DFT results

r2SCAN predicts that cubic perovskite BaTiO3 has a polycrystalline shear modulus in the Voigt-Reuss-Hill approximation of 120.2 GPa, an E_Hill of 295.9 GPa, a C11 of 321.6 GPa, a C12 of 113.8 GPa and a C44 of 132.5 GPa. As measured, it has a Young's modulus of 120 GPa (cubic, ceramic, above Tc), a C11 of 214 GPa (cubic), a C12 of 140 GPa (cubic) and a C44 of 108 GPa (cubic, single crystal, paraelectric phase). As measured, BaTiO3 (P4mm) has a shear modulus of 38 GPa (ceramic, 298 K, about 99% dense, ultrasonic).
SevenNet-l3i5 (machine-learned potential) predicts that Pd4GeSi3 (space group Pm) has a polycrystalline shear modulus in the Voigt-Reuss-Hill approximation of 32.35 GPa and an E_Hill of 90.36 GPa.
MACE-MPA-0 (machine-learned potential) predicts that the La-Ni-Zn-Ga compound La2Ni8ZnGa (space group P-6m2) has a polycrystalline shear modulus in the Voigt-Reuss-Hill approximation of 50.98 GPa, an E_Hill of 134.1 GPa, a C11 of 178.8 GPa, a C12 of 89.69 GPa, a C13 of 82.31 GPa and a C33 of 229.1 GPa.
SevenNet-0 (machine-learned potential) predicts that In2AlP2As (space group P3m1) has a polycrystalline shear modulus in the Voigt-Reuss-Hill approximation of 22.12 GPa, an E_Hill of 58.47 GPa, a C11 of 93.91 GPa, a C12 of 42.63 GPa, a C13 of 34.19 GPa and a C33 of 83.59 GPa.
PET-OMat-S (machine-learned potential) gives hafnium niobium vanadium nitride (Hf2Nb2VN5) (space group I4/mmm) a polycrystalline shear modulus in the Voigt-Reuss-Hill approximation of 124.4 GPa, an E_Hill of 323.0 GPa, a C11 of 417.3 GPa, a C12 of 244.3 GPa, a C13 of 135.4 GPa and a C33 of 535.6 GPa.
rev-vdW-DF2 predicts that P-AuBr has a polycrystalline shear modulus in the Voigt-Reuss-Hill approximation of 7.43 GPa, an E_Hill of 19.58 GPa, a C11 of 28.05 GPa, a C12 of 18.61 GPa and a C13 of 12.99 GPa.
MACE-MPA-0 (machine-learned potential) predicts that iridium tungsten oxide (IrWO5) (space group Amm2) has a polycrystalline shear modulus in the Voigt-Reuss-Hill approximation of 54.46 GPa, an E_Hill of 146.7 GPa, a νH of 0.347, a speed of sound (longitudinal, polycrystalline) of 5.416 km/s, a transverse acoustic velocity vT in polycrystalline form of 2.624 km/s and a Debye temperature ΘD from the average sound velocity of 367.1 K.
MACE-MPA-0 (machine-learned potential) gives titanium vanadium silicide (TiVSi4) (space group Amm2) a polycrystalline shear modulus in the Voigt-Reuss-Hill approximation of 89.20 GPa and an E_Hill of 216.6 GPa.
PET-OMat-S (machine-learned potential) predicts that Hf2Zr2CN3 (space group R-3m) has a polycrystalline shear modulus in the Voigt-Reuss-Hill approximation of 144.8 GPa, an E_Hill of 359.6 GPa, a C11 of 422.8 GPa, a C12 of 131.3 GPa, a C13 of 147.0 GPa and a C33 of 391.1 GPa.
MACE-MPA-0 (machine-learned potential) gives TiTaCN (space group P4/mmm) a polycrystalline shear modulus in the Voigt-Reuss-Hill approximation of 177.5 GPa, an E_Hill of 446.9 GPa, a C11 of 566.8 GPa, a C12 of 250.1 GPa, a C13 of 131.6 GPa and a C33 of 622.2 GPa.
SevenNet-l3i5 (machine-learned potential) gives hafnium zirconium selenide (HfZrSe4) (space group P21/m) a polycrystalline shear modulus in the Voigt-Reuss-Hill approximation of 25.74 GPa, an E_Hill of 68.23 GPa, a νH of 0.325, a speed of sound (longitudinal, polycrystalline) of 3.786 km/s, a transverse acoustic velocity vT in polycrystalline form of 1.927 km/s and a Debye temperature ΘD from the average sound velocity of 224.8 K.
GFN1-xTB (tight binding) predicts that NaCl-type GaN has a polycrystalline shear modulus in the Voigt-Reuss-Hill approximation of 68.70 GPa, an E_Hill of 172.5 GPa, an energy relative to wurtzite of 383.9 meV per atom, a νH of 0.255, a speed of sound (longitudinal, polycrystalline) of 5.745 km/s and a transverse acoustic velocity vT in polycrystalline form of 3.293 km/s. Experimentally, GaN (P63mc) has a Young's modulus of 295 GPa (nanoindentation) and a transverse speed of sound of 4.444 km/s (single crystal, average of measured single-crystal elastic constants). Experimentally, GaN (wurtzite, P63mc) has a shear modulus of 121 GPa (single crystal, indentation), a Poisson's ratio of 0.23 and a longitudinal speed of sound of 8 km/s.
SevenNet-l3i5 (machine-learned potential) predicts that Ge2SSe (space group P4/mmm) has a polycrystalline shear modulus in the Voigt-Reuss-Hill approximation of 32.26 GPa, an E_Hill of 81.41 GPa, a C11 of 98.04 GPa, a C12 of 54.00 GPa, a C13 of 19.40 GPa and a C33 of 130.7 GPa.
MACE-MPA-0 (machine-learned potential) gives Al2AsSb (space group P3m1) a polycrystalline shear modulus in the Voigt-Reuss-Hill approximation of 27.82 GPa, an E_Hill of 72.57 GPa, a C11 of 96.77 GPa, a C12 of 43.61 GPa, a C13 of 39.32 GPa and a C33 of 119.8 GPa.
PET-MAD-S 1.6 (machine-learned potential) predicts that Zn2Sn2P3As (space group C2) has a polycrystalline shear modulus in the Voigt-Reuss-Hill approximation of 37.08 GPa and an E_Hill of 93.24 GPa.
SevenNet-0 (machine-learned potential) gives magnesium copper oxide (MgCu3O4) (space group Cm) a polycrystalline shear modulus in the Voigt-Reuss-Hill approximation of 16.88 GPa, an E_Hill of 48.30 GPa, a νH of 0.431, a speed of sound (longitudinal, polycrystalline) of 5.321 km/s, a transverse acoustic velocity vT in polycrystalline form of 1.857 km/s and a Debye temperature ΘD from the average sound velocity of 275.8 K.